DFT results

At the DFT (PBEsol) level, trigonal Ta₂ReS₄Se₂ (space group P3m1) shows a calculated band gap Eg of 0.00 eV.

According to r²SCANh, Li3AgLu4Se8 (space group P-3m1) has a calculated band gap Eg of 2.27 eV.

According to DFT-LDA, hexagonal Zn₄InAlO₇ (space group P6₃/mmc) has a calculated band gap Eg of 1.44 eV.

According to DFT (r2SCAN), triclinic Cu₄Hg₂SiGeS₄Se₄ (space group P1) (under 4 GPa) has a calculated band gap Eg of 0.39 eV.

According to revM11, monoclinic K₂Au₂SeS₅ (space group C2) has a calculated band gap Eg of 7.42 eV.

At the AM05 level, orthorhombic Cu₂MnSnS₄ (space group Fmm2) shows a calculated band gap Eg of 0.00 eV. As measured, Cu2MnSnS4 (stannite, I-42m) has a band gap of 1.59 eV (direct).

According to r²SCAN0, tetragonal perovskite SrSnO₃ (under 3 GPa) has a calculated band gap Eg of 4.99 eV. In the lab, SrSnO3 (Pnma) at ambient pressure shows a band gap of 3.88 eV (powder, optical absorption edge).

According to hybrid DFT (HSE06), trigonal CaZrN₂O₈ (space group P3̄) has a calculated band gap Eg of 4.86 eV.

At the hybrid DFT (HSE06) level, trigonal Hg₂Zn₂SeTe₃ (space group P3m1) shows a calculated band gap Eg of 0.33 eV.

At the DFT-LDA level, BiN2F5 (space group Immm) (+3% biaxial strain in the (100) plane, other dimensions held) shows a calculated band gap Eg of 2.38 eV.

According to r²SCAN+D3(BJ), trigonal Sn₄S₅Te₃ (space group P3m1) (+2% axial strain along [11̄00] at fixed cross-section) has a calculated band gap Eg of 0.00 eV.

According to HSE06+D3(BJ), triclinic C₁₇H₁₅NO₄ (space group P1) (under biaxial strain of +2% in the (001) plane, other dimensions fixed) has a calculated band gap Eg of 3.43 eV.

At the rVV10 level, orthorhombic C₁₂H₁₄Ru (space group P2₁2₁2₁) (under 3 GPa) shows a calculated band gap Eg of 2.77 eV.

According to rSCAN, tetragonal Ta₂IrGe₂ (space group P4/mbm) has a calculated band gap Eg of 0.00 eV.

At the AM05 level, tetragonal ScSn₂TaO₆ (space group P4/mmm) shows a calculated band gap Eg of 1.53 eV.

According to r²SCAN+rVV10, tetragonal Ti₄Ru₅Al (space group P4/mmm) (ε_[100] = +2.4%, uniaxial) has a calculated band gap Eg of 0.00 eV.